Calculated properties

| Formula | Symmetry | System | Method | Remark | Result | lab value |
|---|---|---|---|---|---|---|
| Mg-Cu compound Mg2Cu | Fddd | - | BLYP | - | V/N 19 A^3/atom | volume 18.22 Å³/atom (diffraction) |
| cubic silicon hexaboride | - | - | GGA-PBEsol | - | V/N 10 A^3/atom | volume 10.06 Å³/atom (diffraction) |
| cubic cobalt(II,III) oxide | - | - | DFT-LDA | - | C33 367 GPa; C44 83.5 GPa; C66 83.5 GPa | - |
| δ-cesium lead iodide | Pnma | after r2SCAN+rVV10 structural relaxation | CAM-B3LYP | - | theoretical Eg 5.7 eV | - |
| phenacite-type zinc germanate | - | - | r2SCAN0 | - | V/N 13 A^3/atom | volume 13.41 Å³/atom (diffraction) |
| rutile magnesium fluoride | - | structure relaxed at the r²SCAN level | r2SCAN with independent particles and r2SCAN's gap | - | electronic contribution to the dielectric constant 1.95 | electronic permittivity 1.9 (rutile) |
| K3SmAs2S8 | C2/c | - | r2SCAN0 | - | V/N 28 A^3/atom | volume 27.49 Å³/atom (220 K, diffraction) |
| CsTmCdTe3 | Cmcm | - | BLYP | - | a-axis lattice constant 4.630 Å; unit cell dimension b 17.886 Å; c-axis lattice parameter 12.169 Å | a = 4.457, b = 16.824, c = 11.696 Å (293 K, diffraction, on the paper's own axes) |
| cubic rubidium borohydride | F-43m | - | PBE+D3 | - | ΔHf -0.4 eV/atom | RbBH4 (Fm-3m): formation enthalpy -246 kJ/mol (298 K) |
| Li3NiCoMnO6 | C2 | - | B3LYP | the highest polar mode's | long-wavelength transverse optical (TO) phonon frequency 617 cm⁻¹ | - |
| cubic CsPbCl3 | Pm-3m | - | BEEF-vdW | - | rigidity modulus μ of the isotropic aggregate 10.0 GPa; isotropic Young's modulus 26.0 GPa; aggregate Poisson's ratio 0.300; C11 47.7 GPa; C12 8.6 GPa; C13 8.6 GPa | shear modulus 5.67 GPa (cubic perovskite, single crystal, 323 K, isotropic Hill average from single-crystal elastic constants, ultrasonic pulse), Poisson's ratio 0.373 (cubic perovskite, 323 K, Hill average of single-crystal constants, pulse ultrasonic elastic constants) |
| tetragonal BiOI | P4/nmm | - | PBE+D3 | - | theoretical Eg 1.6 eV | band gap 1.71 eV (powder, optical absorption edge) |
| Yb2Ti2O7 | Fd-3m | - | PBE0 | - | a-axis lattice constant 10.001 Å | a = 10.091 Å (diffraction) |
| B20 RuGe | - | - | vdW-DF-cx | - | ΔHf -0.3 eV/atom | - |
| sodium aluminum germanide (NaAlGe) | P4/nmm | - | rev-vdW-DF2 | - | longitudinal elastic wave velocity 4.58 km s⁻¹; shear wave velocity 2.62 km s⁻¹; Debye temperature θD 312 K | - |
| C15 CaAl2 | - | - | revTPSS | - | bulk modulus B0 60 GPa | bulk modulus 47 GPa |